Task: estimate the Boltzmann equation in r²SCAN+rVV10 result for Cs2SnSiTe4 [P21/c, monoclinic] (temperature: 300).
Answer: mean κ_lat at T = 300 K obtained by solving the phonon Boltzmann equation with r2SCAN force constants 0.22 W/m-K, worst-direction phonon thermal conductivity kph at 300 K (Boltzmann transport, r2SCAN) 0.21 W/m-K, ratio of maximum to minimum directional lattice thermal conductivity at 300 K from the Boltzmann transport equation with the r2SCAN functional 1.08, mean relative phonon linewidth at 300 K (dispersion-corrected r2SCAN) 4.8 % and relative coherence contribution to the lattice thermal conductivity at 300 K (dispersion-corrected r2SCAN) 48 %

Task: estimate the r²SCAN+rVV10 result for the (11-22) surface of InPb2Bi [P-6m2, hexagonal].
Answer: surface energy σ 0.49 J/m2

Q: What does r2SCAN meta-GGA give for brenkite (Ca2(CO3)F2)?
A: The bulk elastic modulus is 81 GPa.

Q: What does evGW0 give for InGaSe3 [R3m, rhombohedral]?
A: The calculated band gap Eg is 1.54 eV.

Q: What does HSE06+D3 give for YInO3 [R-3, rhombohedral]?
A: The formation energy from the elements is -2.71 eV atom⁻¹.

Q: What does Boltzmann equation in the hybrid HSE06 give for Mg6ZnVO8 [P4/mmm, tetragonal]?
A: The mean frequency-normalised phonon linewidth at 300 K from HSE06 Boltzmann transport is 1.23 %.

In the lab, BiScO3 (C2) shows a volume of 13.73 Å³/atom (diffraction).
Q: What does r²SCAN+rVV10 give for BiScO3 [R3c, rhombohedral]?
A: The volume is 13.6 Å^3/atom.

Task: estimate the r2SCAN meta-GGA result for the (-121) surface of Gd4Ti3O12 [P-1, triclinic].
Answer: surface energy σ 1.20 J/m2

When Rh2Sb (Pnma) is measured, the volume is 15.89 Å³/atom (diffraction).
Task: estimate the r2SCAN meta-GGA result for Rh2Sb [Pnma, orthorhombic].
Answer: volume 16.1 Å^3/atom

Q: What does r2SCAN meta-GGA give for LiCuH2 [R-3m]?
A: The magnetization M is 0.00 μB/atom.

Task: estimate the r²SCAN+D4 result for PbBi3 [R-3m, rhombohedral].
Answer: volume 34.8 Å^3/atom

Q: What does the Boltzmann equation for a metal (on r²SCAN's electron-phonon coupling, with PBEsol's spin-orbit correction) give for CrB-type HfAl [Cmcm] (spin-orbit: if heavy)?
A: The intrinsic (phonon-limited) resistivity ρ at 300 K is 25.26 uOhm cm, the electrical resistivity due to phonon scattering at 300 K in the direction of highest conductivity (r²SCAN plus any spin-orbit coupling correction) is 14.78 uOhm cm, the ratio of worst-direction to best-direction resistivity in r2SCAN, after any SOC correction is 2.85, the electron mean free path λ at 300 K (r2SCAN, with any SOC correction) is 5.6 nm, the r2SCAN Drude scattering time τ of electrons at 300 K, including any SOC correction is 8.6 fs and the ρ(300 K) for 8 nm × 8 nm wire (r2SCAN, SOC-corrected where applicable) is 19.6 uOhm cm.

Q: What does BSE on r²SCAN give for magnesite (MgCO3) [R-3c]?
A: The linear dichroism at the C 1s absorption edge is 26.80 Mb and the BSE depth of the lowest-energy C K-edge XAS peak below the CBM is 6.3 eV.

Q: What does r²SCAN+rVV10 give for Hg3Cd5As4Br4 [Pmm2]?
A: The average electron effective mass is 0.18 m₀.

As measured, BaAl4Se7 (Pc) has a volume of 25.32 Å³/atom (93 K, diffraction).
Q: What does HSEsol give for BaAl4Se7 [Pc]?
A: The volume is 25.9 Å^3/atom.

Experiment gives (SF3)(BF4) (phase not stated) a formation enthalpy of -2025 kJ/mol (298 K).
Q: What does HSE06+D3 give for (SF3)(BF4) [P21/m, monoclinic]?
A: The formation energy from the elements is -2.30 eV atom⁻¹.

Task: estimate the r²SCAN+rVV10 result for Ga3AsS3 [Cm].
Answer: shear modulus G 34 GPa and Young modulus 84 GPa

Task: estimate the HSE06, on the structure from r²SCAN result for Sr2Ru3O8 [C2/m, monoclinic].
Answer: ε∞ 5.21

Q: What does r2SCAN meta-GGA give for ScSi2 [Cmcm, orthorhombic]?
A: The magnetization M is 0.00 μB/atom.

Task: estimate the r2SCAN meta-GGA result for the (210) surface of BaLaTi2O5N [Pmc21, orthorhombic].
Answer: surface energy σ 1.13 J/m2

Q: What does r²SCANh give for Sr2Cu2O5 [P2/c, monoclinic]?
A: The calculated minimum vertical gap between the valence and conduction bands is 1.69 eV, the density ρ is 4.88 g/cm^3 and the ΔE vs. competing phases is 84 meV/atom.

Q: What does r2SCAN meta-GGA give for Ti3SiB4 [P-6m2, hexagonal]?
A: The calculated band gap Eg is 0.00 eV.

Task: estimate the r²SCAN+rVV10 result for Mg2Ti6Zn [I4/mmm].
Answer: magnetization M 0.06 μB/atom

Q: What does r2SCAN meta-GGA give for BaLaC4 [I41/amd, tetragonal]?
A: The formation energy from the elements is -0.15 eV atom⁻¹.